First-principles data

crystal; space group; case; method; remark; result; experiment
PtTe; R-3m; -; rev-vdW-DF2; -; ΔHf -0.31 eV per atom; -
beta-LiAl; Fd-3m; (110) surface plane, 8.9 Å thick; r²SCAN; doubtful: it includes the strain energy of another functional's geometry; surface energy σ 0.83 J/m2; -
TaMo; -; slab model of the (010) surface, approx. thickness: 9 Å, orientation: {110} (parent cubic basis); GGA-PBEsol; -; density of electronic states g(E) within roughly 0.2 eV on either side of the Fermi level 0.834 states/eV per atom; -
In3GaAlP5; Imm2; (010) surface, 8.1 Å film; r²SCAN; doubtful: it includes the strain energy of another functional's geometry; surface energy σ 0.80 J/m2; -
ordered ZrSi0.5Ge0.5; Pmn2_1; (100) surface plane, 7.6 Å thick; GGA-PBE; -; electron work function 3.52 eV; -
GeSi2N4; Pm; C substituting for N (site 5 of 8), 1 in 16; GGA-PBEsol; -; "total magnetization of the cell 1 Bohr magnetons; maximum local spin moment 0.360 Bohr magnetons"; -
ordered W0.25Mo0.75S1.5Se0.5; P3m1; neutral selenium-on-sulfur antisite defect (site 4 of 6), calculated in a cell of 36 atoms; PBE+D3(BJ); -; "average outward displacement of the defect's nearest neighbors 0.037 angstrom; maximum host-atom displacement 0.044 angstrom"; -
CdSnAsP; Cc; -; r²SCAN; -; "calculated density 5.204 g/cc; average nearest-neighbor distance ⟨dNN⟩ 2.562 angstrom; unit-cell parameter a 8.537 angstrom; b-axis lattice constant 8.539 angstrom; lattice parameter c 7.262 angstrom; angle β between the conventional lattice vectors a and c 125.7 °"; -
ordered PtGe0.25Si0.75; Pmc2_1; neutral nitrogen interstitial defect, pure-element reservoirs, 32-atom supercell; LAK; doubtful: it includes the strain energy of another functional's geometry; defect formation energy 2.06 eV; -
Mo2SSe3; P-6m2; Bi substituting for Mo (site 1 of 3), 1 in 12; PBE+D3(BJ); -; "unit-cell parameter a 3.309 angstrom; lattice parameter c 24.93 angstrom; average distance from the dopant site to its 6 nearest neighbors 2.766 angstrom; ΔV_atom/V_atom 3.343 %"; -
BiInS3; P2_1/m; (010) surface plane, 7.7 Å thick; HSE06@PBE; -; ionization potential (IP) 6.09 eV; -
KAuS; Cmcm; -; r²SCAN; -; "unit-cell parameter a 6.318 angstrom; b-axis lattice constant 7.850 angstrom; lattice parameter c 6.673 angstrom"; a = 6.304, b = 7.85, c = 6.52 Å (diffraction, on the paper's own axes)
rock salt BaO; -; -; HSE06@PBE; -; calculated lowest direct band-gap energy E_dir 3.490 eV; smallest direct gap = 3.98 eV (NaCl type, single crystal, 2 K, direct gap at X point)
Sc2Y3AlN6; P2/m; neutral Y vacancy (site 1 of 2), 24-atom cell, from the pure elements; MACE-MPA-0 (machine-learned potential); -; defect formation energy 7.15 eV; -
GaS; R-3m; freestanding sheet, 3 ML; r²SCAN+rVV10; -; ionization potential (IP) 5.98 eV; GaS (P63/mmc): ionisation energy = 6.5 eV
BaTiTe2H2; Pmm2; neutral Te vacancy (10-fold site), under +0.75% of biaxial strain in the (100) plane (on the ordered crystal's own axes), 24-atom cell, from the pure elements; PET-OMat-S (machine-learned potential); -; defect formation energy 1.31 eV; -
NiZnS4; P2_1/c; (010) surface plane, 8.6 Å thick; LDA; -; surface energy σ 0.59 J/m2; -
Ba2ZnTeO6; Fm-3m; -; GGA-PBE; doubtful; "isotropic shear modulus μ (Hill approximation) 48.41 GPa; polycrystalline Young's modulus (Hill) 126.3 GPa; elastic tensor component C11 138.7 GPa; elastic tensor component C12 92.27 GPa; elastic tensor component C44 78.77 GPa; Poisson's ratio (Voigt–Reuss–Hill average) 0.305"; -
Ga5P2As3; R3m; (11-20) surface, 4.0 Å film; GGA-PBE; -; surface energy σ 0.47 J/m2; -
α-Ga2O3; R-3c; (0001) surface plane, 9.0 Å thick; GGA-PBEsol; -; ionization potential (IP) 6.94 eV; -
ordered W0.5Mo0.5C; P-3m1; (10-10) surface plane, 5.1 Å thick; GGA-PBE; -; "average nearest-neighbor distance ⟨dNN⟩ 2.110 angstrom; z_max − z_min of the slab's atomic positions 3.763 angstrom; minimum nearest-neighbour distance 2.097 angstrom"; -
orthorhombic BaI2; Pnma; (001) surface, 21.7 Å film; rSCAN; -; calculated lowest direct band-gap energy E_dir 3.938 eV; -
TlGaSeTe; P-6m2; -; LDA; -; calculated ε(lowest unoccupied) − ε(highest occupied) 0.049 eV; -
C2As2Te; P-3m1; I substituting for Te, 1 in 7; r²SCAN+D3(BJ); -; density of electronic states g(E) within roughly 0.4 eV on either side of the Fermi level 0.234 states/eV per atom; -
alpha-ThSi2-type SrSi2; -; (110) surface plane, 10.9 Å thick; r²SCAN+D4; doubtful: it includes the strain energy of another functional's geometry; surface energy σ 0.82 J/m2; -
NbC; I4/mmm; neutral interstitial carbon, +1.6% biaxial (001) strain, 32-atom supercell, Nb-rich conditions; GGA-PBE; -; defect formation energy 5.45 eV; -
cubic Ag2O; -; (111) surface plane, 10.9 Å thick; HSE; -; calculated bandgap 1.50 eV; Ag2O (Pn-3m): optical gap = 1.34 eV (roughly, from a Tauc plot that assumes an indirect gap, at an unstated temperature, by diffuse reflectance, on a powder)
BaCdPF; P4/nmm; (100) surface, 13.1 Å film; GGA-PBEsol; -; electron affinity χ 2.51 eV; -
LiCoSc2; Fm-3m; neutral Sc vacancy, 32-atom cell, from the pure elements; r²SCAN+rVV10; -; defect formation energy 2.30 eV; -
2H-WSSe; -; freestanding sheet, 2 ML; LDA; doubtful; ionization potential (IP) 4.60 eV; -
ordered GeS0.5Se0.5; -; freestanding sheet; GGA-PBEsol; -; electron affinity χ 3.38 eV; -
PtGe2; Pnnm; (010) surface plane, 9.3 Å thick; revPBE; -; density of electronic states g(E) within roughly 0.2 eV on either side of the Fermi level 0.580 states/eV per atom; -